First-principles data

crystal; space group; experiment; functional; average volume per atom [Å3/atom]
KRh₂As₂; I4/mmm; -; PBEsol; 20.8
Bi2OS2; Cmc21; -; r2SCAN; 22.7
SbVS4; P2/m; -; r²SCAN+D3(BJ); 21.0
Nb₃W₆TaMo₂; Immm; -; HISS; 16.2
β-cristobalite-type GeO₂; I4̄2d; GeO2 (P42/mnm): volume 9.23 Å³/atom (diffraction); r2SCAN; 16.1
Cs₂Rb₄Au₆Sb₃As; Pm; -; N12; 33.4
kesterite Cu2ZnSiS4; I-4; Cu2ZnSiS4 (Pmn21): volume 18.26 Å³/atom (296 K, diffraction); HSE06; 18.3
Zn₃Al₅; R3̄m; -; r2SCAN; 15.5
PuNiC₂; Amm2; -; PBEsol; 12.0
CsCd₄PAs₂; P4/mmm; -; N12; 26.5
SrZnGa₃; Fmm2; -; HSE06; 21.0
TaNbW₆; Imm2; -; PET-MAD-S 1.6 (machine-learned potential); 16.4
Y₂Cu₄AlGa₃; Amm2; -; PET-OMAD-S (machine-learned potential); 16.7
SiSn; I2₁3; -; PBEsol; 22.8
Y3Cu4Si2Ge2; Cm; -; r2SCAN; 17.1
Sr2TaNbN2O4; I4; -; TPSSh; 13.3